Calculated properties

At the r²SCAN level, YGaN₂ (R3̄m, #166) (same cell size and shape as YInN₂) shows a calculated band gap of 1.42 eV.
According to r²SCAN, ordered PbSe₀.₄Te₀.₆ (C2/m, #12) (biaxially strained by +0.5% in the (001) plane) has a calculated band gap of 0.71 eV.
At the HSE06@PBE level, a sheet of ZrCl2 shows a calculated band gap of 1.15 eV.
At the PBE+D3(BJ) level, ordered Hf₀.₅Zr₀.₅Br₄ (P2, #3) (same cell size and shape as HfZrCl₈) shows a calculated band gap of 2.34 eV.
According to PBE, Li₇Cu₂N₃ (R3̄m, #166) (remark: doubtful: the gap is so narrow that the bands may be crossed or inverted) has a calculated band gap of 0.13 eV.
At the PBE level, TiMo (Cmmm) shows a calculated band gap of 0.00 eV.
According to PBE0@PBE, Na₄PbO₄ (P1̄, #2) has a calculated band gap of 3.55 eV.
According to optB88-vdW, AgInAsCl (I2₁2₁2₁, #24) (biaxially strained by +1% in the (001) plane) has a calculated band gap of 0.00 eV.
At the HSE06@PBE level, InGaBiCl (P63mc) shows a calculated band gap of 0.15 eV.
At the HSE06@PBE level, ordered In₀.₅Al₀.₅P (P3m1, #156) shows a calculated band gap of 2.16 eV. In the lab, In0.5Al0.5P (alloy, F-43m) shows a smallest direct gap of 2.69 eV (film, 5 K).
According to PBEsol, Co₃InPbS₂ (R3̄m, #166) (biaxially strained by -4.5% in the (0001) plane) (remark: doubtful: the gap is so narrow that the bands may be crossed or inverted) has a calculated band gap of 0.10 eV.
At the GW (G₀W₀@LDA) level, wurtzite LiCl (biaxially strained by -0.8% in the (0001) plane) shows a calculated band gap of 8.94 eV. Measurements on unstrained LiCl (Fm-3m) find an optical gap of 8.6 eV (lowest absorption peak).
At the HSE06@PBE level, WO3 (P4/nmm) (-1.5% biaxial strain in the (001) plane) shows a calculated band gap of 2.23 eV. As measured, unstrained WO3 (γ, monoclinic I) has a band gap of 2.6 eV (298 K).
According to r²SCAN, ScBi₂AlO₆ (R3, #146) has a calculated band gap of 3.49 eV.
According to PBE+D3, GaSb (R3̄m, #166) (under 2 GPa pressure) (remark: doubtful: so small a gap may close between the k-points) has a calculated band gap of 0.07 eV. In the lab, GaSb (phase not stated) at ambient pressure shows a band gap of 0.67 eV (near room temperature).
At the PBE level, ordered Sn₀.₅Ge₀.₂Si₀.₃ (R3m, #160) (+3% strain along [0001], no Poisson relaxation) shows a calculated band gap of 0.00 eV.
According to GW (G₀W₀@PBE), CaCdF₄ (P4/mmm, #123) (same cell size and shape as CaMgF₄) has a calculated band gap of 7.55 eV.
According to PBEsol, Mo₆NiS₈ (R3̄, #148) (under 12 GPa pressure) has a calculated band gap of 0.00 eV.
At the r²SCAN level, Li₂SrTa₂Se₇ (I4/mmm, #139) shows a calculated band gap of 0.00 eV.
At the PW91 level, tetra-auricupride (AuCu) (remark: doubtful: it relaxed to a cell whose proportions differ from the given one's by over 8%) shows a calculated band gap of 0.00 eV.
According to r2SCAN+rVV10, ordered RuCl₁.₅Br₁.₅ (Amm2, #38) ((001) plane strained biaxially by +2.4%, remaining dimensions unchanged) has a calculated band gap of 0.00 eV.
At the HSE06@PBE level, ordered Ga₀.₂₅Al₀.₇₅N (Pm, #6) (biaxially strained by +1% in the (010) plane) shows a calculated band gap of 4.71 eV. Experimentally, Ga0.25Al0.75N (alloy, wurtzite, P63mc) has a band gap of 5.25 eV (film, 300 K, deep-UV photoluminescence).
At the PBE level, Ga₆AlSb₇ (R3, #146) shows a calculated band gap of 0.00 eV.
At the PBEsol level, ordered Mg₀.₇₅Zn₀.₂₅O (Pm3̄m, #221) (biaxially strained by +1.6% in the (001) plane) shows a calculated band gap of 1.90 eV.
At the PBEsol level, CuInTe₂ (P3m1, #156) shows a calculated band gap of 0.00 eV. Experiment gives CuInTe2 (I-42d) a band gap of 0.96 eV.
At the HSE06@PBE level, cubic ZnS (uniaxially strained by +1.5% along [111]) shows a calculated band gap of 3.31 eV. Experimentally, unstrained ZnS (sphalerite, F-43m) has a band gap of 3.6 eV.
At the TPSS level, Cr (Im3̄m, #229) shows a calculated band gap of 0.00 eV. In the lab, it shows a band gap of 0 eV (bcc, a metal, no gap).
According to r²SCAN, InGaPSb (Cm, #8) (remark: doubtful: the gap is so narrow that the bands may be crossed or inverted) has a calculated band gap of 0.12 eV.
According to rev-vdW-DF2, ordered TiS₁.₅Te₀.₅ (P3m1, #156) has a calculated band gap of 0.00 eV.
At the HSE06 level, an ultrathin sheet of Mg₂SiSe₆S (remark: doubtful: the cells may differ in a second way, such as a distortion that only some of them made, so their differences needn't come from the stated change) shows a calculated band gap of 2.05 eV.
At the PBE level, MnCo₇ (Cmm2, #35) (uniaxially strained by +1% along [100]) shows a calculated band gap of 0.00 eV.
According to r²SCAN, ordered Hg₀.₅Zn₀.₅Te (R3m, #160) has a calculated band gap of 0.46 eV.